DFT results

Zr₃Pt₄Sb₄ [No. 121] (at T = 600 K) was studied in r²SCAN, where its frequency below which phonons contribute 50% of κL in 100 nm grains equals 54 1/cm and its frequency below which phonons contribute 90% of κL in 100 nm grains equals 117 1/cm.
Within r²SCAN, double perovskite NaNd₂IrO₆ is found to have an average volume per atom of 12.9 Å3/atom. As measured, it has a volume of 12.90 Å³/atom (diffraction).
Cu₂CoCrO₄ [No. 164] was studied in r2SCAN+U, where its average volume per atom equals 10.3 Å3/atom.
Within r2SCAN+U, MgMnSiO₅ [No. 2] is found to have a high-frequency edge of the phonon DOS of 1017 1/cm, a highest zone-centre LO frequency of 1000 1/cm, a mean vibrational frequency of 468 1/cm, a Debye temperature from the mean phonon frequency of 897 K, a width of the largest phonon bandgap of 46 1/cm and a zero-point energy correction of 87.0 meV per atom.